r2SCAN+U gives Rb₄Fe₅O₁₀ (space group I-4) a largest atomic moment of 3.65 μB, a magnetisation of 0.00 T, a size of the spin polarisation at Fermi level of 0.0 % and a lead of parallel spins over the best other order of -198.3 meV per magnetic atom.
r²SCAN gives CuSeS (space group P2₁3) a magnetic moment of 0.00 μB per atom.
r2SCAN+rVV10 predicts that AgTaS₂ (space group P6₃/mmc) has a formation energy of -0.90 eV per atom.
r2SCAN with spin-orbit coupling predicts that Hg₃Te₂Br₂ (space group C2) has a spin splitting at the valence edge in r2SCAN of 5 meV, a Rashba coefficient of the valence edge in r2SCAN of 0.18 eV Å, a share of the valence edge's spins on one axis in r2SCAN of 75 %, an overall share of the valence edge's spins on one axis in r2SCAN of 71 % and a spin splitting at the conduction edge in r2SCAN of 14 meV.
GGA-PBE gives Zr₃Zn₂ (space group P4₂/mnm) a volume of 19.7 Å³ per atom.
r²SCAN gives BaMg₂CdPb₂ (space group Amm2) a magnetic moment of 0.00 μB per atom.
r2SCAN+D4 predicts that CuCd(OH)₄ (space group P2₁) has a volume of 8.9 Å³ per atom.
vdW-DF3-opt2 predicts that RaBaF₄ (space group R-3m) has a formation energy of -3.99 eV per atom.
r²SCAN predicts that Cu₃CdTi₄O₁₂ (space group Im-3) has a volume of 10.1 Å³ per atom. Experiment gives it a volume of 10.09 Å³/atom (diffraction).
r²SCAN gives Fe₃InTe₃ (space group C2/m) a largest atomic moment of 2.95 μB, a magnetisation of 0.00 T, a size of the spin polarisation at Fermi level of 0.0 % and a lead of parallel spins over the best other order of -50 meV per magnetic atom.
r²SCAN gives CoIrBe2 (space group Fm-3m) a formation energy of -0.42 eV per atom.
r²SCAN gives CsAuUNTe (space group P4/nmm) a formation energy of -1.17 eV per atom.
r²SCAN predicts that KRhTe₂ (space group R-3m) has a shear modulus of 25 GPa and a Young's modulus of 63 GPa.
r2SCAN+rVV10 gives vacancy-ordered double perovskite cesium hexachlorozirconate a calculated least direct gap of 4.06 eV. In the lab, Cs2ZrCl6 (Fm-3m) shows an optical gap of 4.77 eV (nanostructure, UV-visible absorption onset).
r2SCAN+rVV10 predicts that Cs2CuVS4 (space group C2/c) has a volume of 27.9 Å³ per atom.
GGA-PBEsol predicts that Ni2Ag15O3 (space group P-3m1) has a formation energy of -0.19 eV per atom.